Compound & Symmetry & Theory & E_form [eV/atom] & lab value \\
\hline
Ca₃MgAg₂ & P4/mmm, no. 123 & MS0 & -0.2 & - \\
WRu₂Pt & P4/mmm, no. 123 & WC & -0.2 & - \\
Ca₄N₂HCl & R3̄m, no. 166 & PET-MAD-S 1.6+D3(BJ) (machine-learned potential) & -1.5 & - \\
CdAg & P4/nmm, no. 129 & vdW-DF3-opt1 & 0.0 & CdAg (Pm-3m): formation enthalpy = -18 kJ/mol \\
ZrMoPt₄ & Pmmm, no. 47 & r2SCAN meta-GGA & -0.7 & - \\
ordered Mg₀.₅Zn₀.₅La₂N₂ & Cmmm, no. 65 & HSE06 hybrid DFT & -1.0 & - \\
Rb₃O₄F & I4/mmm, no. 139 & MS-B86bl & -1.1 & - \\
La₄As & Pm3̄m, no. 221 & SevenNet-0 (machine-learned potential) & -0.4 & - \\